Computed values

wurtzite InP (P6$_{3}$mc), -0.75% [1$\bar{1}$00] uniaxial strain by DFT (PBEsol) -> calculated bandgap energy 0.61 eV [expt.: InP (P63mc): band gap 1.42 eV (nanostructure, 300 K, photoluminescence)]
Hf$_{2}$WAl$_{3}$ (R$\bar{3}$m) by DFT (PBEsol) -> K$_{0}$ 151 GPa
ordered HgS$_{0.5}$Se$_{0.5}$ (I$\bar{4}$2d) by DFT (PBEsol) -> Voigt–Reuss–Hill shear modulus 15.02 GPa, Young's modulus (Voigt–Reuss–Hill average) 41.35 GPa, stiffness matrix element C11 66.34 GPa, stiffness matrix element C12 50.37 GPa, stiffness matrix element C13 50.48 GPa, stiffness matrix element C33 66.10 GPa
Ta2W5 (R-3m) by EAM (force field) -> frequency of the lowest Γ-point optical mode (negative values denote imaginary frequencies) 117.4 cm-1